First-principles data

1. Si₃As₂I₃ (P312): HSE06+D3 calculated VBM–CBM gap 2.00 eV
2. SnZnCsF₅ (P1̄): r²SCAN calculated VBM–CBM gap 4.53 eV
3. β-zirconium chloronitride: HSE calculated VBM–CBM gap 2.74 eV [expt.: band gap = 2.5 eV]
4. PbPdRuTh₂ (Pmc2₁): GGA-PBEsol calculated VBM–CBM gap 0.00 eV
5. MgGa2S4 (I-4): HSE calculated VBM–CBM gap 3.91 eV
6. SnBaI₄ (C2/m): r²SCAN+rVV10 calculated VBM–CBM gap 2.44 eV
7. ThBrF₃ (Pnma): HSE calculated VBM–CBM gap 5.13 eV
8. AlSrH₄I (P4/n): HSE calculated VBM–CBM gap 4.90 eV
9. h-boron nitride (P6₃/mmc): HSE06+D3 calculated VBM–CBM gap 5.56 eV [expt.: band gap = 5.8 eV (hexagonal (h-BN), reflection)]
10. KSnF3 (Pnma): r²SCAN calculated VBM–CBM gap 4.27 eV
11. Na3NO4 (P21): r²SCAN calculated VBM–CBM gap 4.84 eV
12. NiScAs (F4̄3m): HSE06 with spin-orbit coupling calculated VBM–CBM gap 0.68 eV
13. NaBiO₃ (sodium metabismuthate) (C2/m): r²SCAN+rVV10 calculated VBM–CBM gap 1.55 eV [expt.: NaBiO3 (R-3): band gap = 2.53 eV]
14. NpGeAs (P2₁/m): r²SCAN calculated VBM–CBM gap 0.00 eV
15. ZnBa₂P₂ (Ibam): DD-RSH-CAM with spin-orbit coupling calculated VBM–CBM gap 1.31 eV
16. KSbF₆ (potassium antimony hexafluoride) (R3̄): DD-RSH-CAM with spin-orbit coupling calculated VBM–CBM gap 12.53 eV
17. AcRbTe₂ (R3̄m): r²SCAN+rVV10 calculated VBM–CBM gap 2.19 eV
18. Mg₂NaRbH₆ (P4/mmm): HSE calculated VBM–CBM gap 3.60 eV
19. Ge₃O₅F₂ (Immm): HSE calculated VBM–CBM gap 4.11 eV
20. 2H-barium cobaltate (P6₃/mmc): r²SCAN+U calculated VBM–CBM gap 1.35 eV
21. scheelite hafnium germanate: HSE calculated VBM–CBM gap 6.18 eV
22. rammelsbergite (nickel diarsenide): r²SCAN+rVV10 calculated VBM–CBM gap 0.00 eV [expt.: band gap = 0.05 eV (β, rammelsbergite, marcasite type, ceramic, approximate thermal gap from 400-500 K data, sintered sample, resistivity versus temperature)]
23. Rb2Na2In2O3 (P-1): HSE calculated VBM–CBM gap 0.91 eV
24. Pb₂CsCl₅ (Cmmm): HSE calculated VBM–CBM gap 3.17 eV [expt.: Pb2CsCl5 (I4/mcm): optical gap = 4.27 eV (from a direct Tauc plot, at an unstated temperature, by optical absorption, on a thin single-crystal plate)]
25. ZnLa₂O₃S (R3m): HSE calculated VBM–CBM gap 4.19 eV
26. TaTmSr₂O₆ (P2₁/c): r²SCAN (remark: 4f levels left out) calculated VBM–CBM gap 4.45 eV
27. GaYS₂ (R3̄m): r²SCAN calculated VBM–CBM gap 1.15 eV
28. SrAl2S4 (Cccm): HSE calculated VBM–CBM gap 4.99 eV
29. CaGa₂O₄ (monocalcium gallate) (Fd3̄m): HSE calculated VBM–CBM gap 4.55 eV
30. KGeI₃ (potassium germanium triiodide) (R3c): HSE calculated VBM–CBM gap 1.81 eV
31. Mn₃TcSb₂ (P4̄m2): r²SCAN calculated VBM–CBM gap 0.00 eV
32. TiLa₂CaO₆ (R3̄): HSE calculated VBM–CBM gap 4.97 eV